First-principles data

Crystal, Space group, Theory, ΔH_f [eV/atom], lab value
C16H12CdN10O6, P-1, r2SCAN+rVV10, -0.01, -
Ba2MgAg2, P4/mbm, DFT-r2SCAN, -0.20, -
K3Os(SO2)(CN)4·H2O, P-1, r2SCAN+rVV10, -0.73, -
MnZr6I12, R-3, r2SCAN+rVV10, -1.01, -
SrCaCuGeSi2, Fmmm, DFT-r2SCAN, -0.56, -
TiZnAl, Imma, DFT-r2SCAN, -0.37, -
RbNaNpF6, P-31c, r2SCAN+U, -3.54, -
C17H10ClF4N3, P-1, r2SCAN+rVV10, -0.19, -
Sc3Zr4TaN8, R-3m, DFT-r2SCAN, -1.96, -
K2CoCr4O14·2H2O, P-1, r2SCAN+U, -1.62, -
Y6Ir5Al7, P63/mcm, DFT-r2SCAN, -0.98, -
CsFeUN3, P21/m, DFT-r2SCAN, -0.82, -
Na2Pb3USe6, C2/m, r2SCAN+rVV10, -1.09, -
Cs3HfF7, Cm, DFT-r2SCAN, -3.56, -
Y3In3ZrSe8, R-3m, r2SCAN+rVV10, -1.51, -
Yb3Pd4Ge4, Immm, DFT-r2SCAN, -0.85, -
PaTe2Br2, C2/m, r2SCAN+rVV10, -1.19, -
Pd2In, C2/m, DFT-r2SCAN, -0.56, "Pd2In (Pnma): formation enthalpy -181.2 kJ/mol (powder, 320 K, liquid-tin solution calorimetry)"
La2YSe3, Fddd, r2SCAN+rVV10, -2.19, -
RbCu2(SO4)2(OH)·H2O, Cm, DFT-r2SCAN, -1.34, -
La6GeSe2S3, C2/m, r2SCAN+rVV10, -2.18, -
Bi4MgO8, P1, DFT-r2SCAN, -1.37, -
Zr4O, Cmce, DFT-r2SCAN, -1.21, -
Ba4Ga3Sn, Pmm2, DFT-r2SCAN, -0.55, -